We ran r2SCAN+rVV10 on CuC4N2H4Cl2 (C2/m) and found that its volume per atom is 11.2 Å3/atom. As measured, it has a volume of 11.75 Å³/atom (295 K, diffraction).
We ran r2SCAN+rVV10 on K3Tl3SnBr8 (R-3m) and found that its volume per atom is 37.5 Å3/atom.
When Au1 Sn3 Sr2 Zn4 (P-4m2) is calculated with r2SCAN, the volume per atom is 23.1 Å3/atom.
We ran r2SCAN on Ga2 In3 Sn4 (C2/c) and found that its volume per atom is 26.5 Å3/atom.
When C10H5F5Fe (P21/m) is calculated with r2SCAN+rVV10, the volume per atom is 10.2 Å3/atom. In experiments on C10H5F5Fe (P21/m), the volume is 10.81 Å³/atom (100 K, diffraction).
When Nb5Ga2Sn (Fmmm) is calculated with r2SCAN, the volume per atom is 17.6 Å3/atom.
When La3 Pt4 (R-3) is calculated with r2SCAN, the volume per atom is 23.3 Å3/atom.
We ran r2SCAN on Ba2 In5 Pt3 (Ibam) and found that its volume per atom is 25.9 Å3/atom.
We ran r2SCAN on Ga4 Mg2 Ni1 Pd1 (Amm2) and found that its volume per atom is 16.1 Å3/atom.
We ran r2SCAN+U on Ni3 O12 Sr1 Ti4 (Im-3) and found that its volume per atom is 10.4 Å3/atom.
We ran r2SCAN on SrLa2MgRu (P4/mmm) and found that its volume per atom is 33.2 Å3/atom.
We ran r2SCAN on B2 Mg2 Rh5 Zn1 (P4/mbm) and found that its volume per atom is 12.7 Å3/atom.
We ran r2SCAN+rVV10 on Cd1 Cs2 Hf1 Te4 (Fddd) and found that its volume per atom is 42.6 Å3/atom.
We ran r2SCAN+rVV10 on C4H14MoN2S4 (P-1) and found that its volume per atom is 11.6 Å3/atom. When C4H14MoN2S4 (P-1) is measured, the volume is 11.95 Å³/atom (293 K, diffraction).
When C6H4Cl3N (P21) is calculated with r2SCAN+rVV10, the volume per atom is 12.7 Å3/atom. In the lab, it shows a volume of 13.11 Å³/atom (100 K, diffraction).
We ran r2SCAN+rVV10 on C26H30O10 (P-1) and found that its volume per atom is 8.6 Å3/atom.